## tetragonal Mo3Ti (P4/nmm, no. 129)
HSE06 hybrid DFT results
remark: doubtful
near-Fermi-level density of states (DOS, window half-width ≈ 0.2 eV): 0.546 states/eV per atom

## Ti6C (Cmmm)
MS-PBEl results
near-Fermi-level density of states (DOS, window half-width ≈ 0.2 eV): 0.756 states/eV per atom

## rhombohedral NbBSe (R-3m, no. 166), +1.5% uniaxial strain along [1-100]
r²SCAN+rVV10 results
near-Fermi-level density of states (DOS, window half-width ≈ 0.2 eV): 0.202 states/eV per atom
E_strain: 2.759 meV/atom
uniaxial stress σ (positive in tension): 3.784 GPa

## Co3CuAl2 (P4mm), -3% biaxial strain in the (001) plane
DFT-LDA results
near-Fermi-level density of states (DOS, window half-width ≈ 0.2 eV): 0.802 states/eV per atom
spin polarization ratio near the Fermi energy: -36.50 %
maximum local spin moment: 1.205 μ_B

## hexagonal FeGe (P6/mmm), +3% biaxial strain in the (10-10) plane
DFT-LDA results
near-Fermi-level density of states (DOS, window half-width ≈ 0.2 eV): 0.902 states/eV per atom
spin polarization ratio near the Fermi energy: -11.49 %
maximum local spin moment: 2.038 μ_B
measured: unstrained FeGe (P6/mmm): ordered moment = 1.6 μB (single crystal, for Fe, 4.2 K, single-crystal neutron diffraction)

## cubic ordered Ba0.75Ca0.25 (Fm-3m, no. 225), on the lattice of Ba3Sr
HSE06 hybrid DFT results
near-Fermi-level density of states (DOS, window half-width ≈ 0.2 eV): 1.556 states/eV per atom

## rock-salt HfC (Fm-3m)
SG4 results
near-Fermi-level density of states (DOS, window half-width ≈ 0.2 eV): 0.143 states/eV per atom

## hexagonal Ta2BP (P63/mmc, no. 194)
AM05 results
near-Fermi-level density of states (DOS, window half-width ≈ 0.2 eV): 0.223 states/eV per atom

## tetragonal NiRhFe (I4mm, no. 107)
BLYP results
near-Fermi-level density of states (DOS, window half-width ≈ 0.2 eV): 1.323 states/eV per atom
avg. Fermi velocity vF: 2.980 10⁵ m/s
spin polarization ratio near the Fermi energy: 6.25 %
maximum local spin moment: 2.555 μ_B

## tetragonal Sn2Ir (P42/mnm, no. 136)
HSE06 hybrid DFT results
near-Fermi-level density of states (DOS, window half-width ≈ 0.2 eV): 0.209 states/eV per atom
ΔE relative to Fm-3m: 81.60 meV/atom

## trigonal MoTiTaS6 (P3m1, no. 156)
r²SCAN+D3(BJ) results
near-Fermi-level density of states (DOS, window half-width ≈ 0.2 eV): 0.400 states/eV per atom

## B2 CuPd (Pm-3m, no. 221)
HSE06 hybrid DFT results
near-Fermi-level density of states (DOS, window half-width ≈ 0.2 eV): 0.209 states/eV per atom
avg. Fermi velocity vF: 9.686 10⁵ m/s

## tetragonal PtRu (P4/mmm, no. 123), +5.4% shear strain between [100] and [001]
DFT (PBEsol) results
near-Fermi-level density of states (DOS, window half-width ≈ 0.2 eV): 1.361 states/eV per atom
avg. Fermi velocity vF: 4.724 10⁵ m/s
E_strain: 29.49 meV/atom
σ_shear: 12.04 GPa

## monoclinic Cd2Sn2STe2Se (Pm, no. 6)
rVV10 results
near-Fermi-level density of states (DOS, window half-width ≈ 0.2 eV): 0.198 states/eV per atom

## tetragonal NiPt2Ru3 (P4/mmm, no. 123), -0.75% biaxial strain in the (100) plane
WC results
near-Fermi-level density of states (DOS, window half-width ≈ 0.2 eV): 1.291 states/eV per atom

## Pt2CoNi (C2/m)
DFT-LDA results
near-Fermi-level density of states (DOS, window half-width ≈ 0.2 eV): 1.228 states/eV per atom
avg. Fermi velocity vF: 2.952 10⁵ m/s
spin polarization ratio near the Fermi energy: -58.38 %
maximum local spin moment: 1.880 μ_B